DFT results

- orthorhombic CsTlCu2Br4 (space group I222): SOGGA calculated minimum vertical band gap 2.709 eV
- Sr3NiO4 (space group R-3c), on the lattice of Ba3NiO4: GGA-PBEsol calculated band-gap energy 0.62 eV
- D0a TaNi3, +1% uniaxial strain along [100]: r2SCAN meta-GGA unit cell dimension a 4.253 Å, unit cell dimension b 5.054 Å, cell parameter along the c axis 4.493 Å, volumetric mass density 12.28 g/cm^3, mean NN distance 2.500 Å, shortest Ni nearest-neighbour distance 2.490 Å [expt.: TaNi3 (Pmmn): a = 4.25, b = 5.114, c = 4.542 Å (diffraction, on the paper's own axes)]
- tetragonal Ca2LaIn9 (space group I4/mmm), I4/mmm order with 67% unlike pairs: GGA-PBEsol near-Fermi-level density of states (DOS, window half-width ≈ 0.4 eV) 0.515 states/eV per atom, max. Γ phonon freq. (computed cell) 196.0 cm⁻¹, E − E(P4/mmm ordering) 3.803 meV/atom